SnHg₂Zn₂S₅ (No. 20) by r2SCAN meta-GGA (remark: doubtful) -> hole mass (harmonic mean over directions) 0.915 m_e
RbVN₂ (No. 227) by r2SCAN meta-GGA (remark: without LO-TO splitting) -> highest zone-center phonon 1070 cm⁻¹
ZrNi5As (P4/mmm) by RPA@r2SCAN -> formation energy -0.29 eV per atom
Zr3NbMn4 (Pmmm) by DFT (PBEsol) -> density 8.051 g/cm³, mean distance to the nearest neighbour 2.653 Å, lattice constant a 3.111 Å, lattice constant b 4.414 Å, lattice constant c 8.808 Å, mean distance from the Zr site to its first shell of neighbours 2.848 Å
PdHgF₆ (No. 148) by DFT (PBEsol) -> electron effective mass 3.05 electron masses
Ca₃CuN₂O (No. 123), +1% strain applied along the [001] axis by DFT (PBEsol) -> volume 14.6 Å³ per atom
La2FeGaC (P4/mmm) by HISS -> theoretical band gap 0.00 eV
Si₅Ge₃Sn₂ (No. 8) by SevenNet-0 (machine-learned potential) -> lowest optical phonon at the zone centre (negative if imaginary) 48.13 cm⁻¹
C15Bi2O15W3 (P-1), at 2 GPa by r2SCAN+rVV10 -> theoretical smallest direct gap 2.180 eV
SrCd₂Au₂Al₂ (No. 166) by WC -> density of states within about 0.2 eV of the Fermi level 0.407 states/eV per atom
MgTiN₂ (No. 156) by r2SCAN meta-GGA -> theoretical band gap 1.86 eV
Co₆SiGe₃ (No. 8) by DFT (PBEsol) -> density of states within about 0.2 eV of the Fermi level 0.455 states/eV per atom
Nb3Mo13 (Amm2), at 20 GPa by HISS -> density of states within about 0.4 eV of the Fermi level 0.392 states/eV per atom
Mg₅SnSe₄Te₂ (No. 25) by r2SCAN meta-GGA -> density of states within about 0.4 eV of the Fermi level 0.192 states/eV per atom
W2Fe3Si (P63/mmc), spins parallel by AM05 -> theoretical band gap 0.00 eV
h-TiAl₂ by EAM (force field) -> volume 17.1 Å³ per atom; vs observed: volume = 16.09 Å³/atom (diffraction)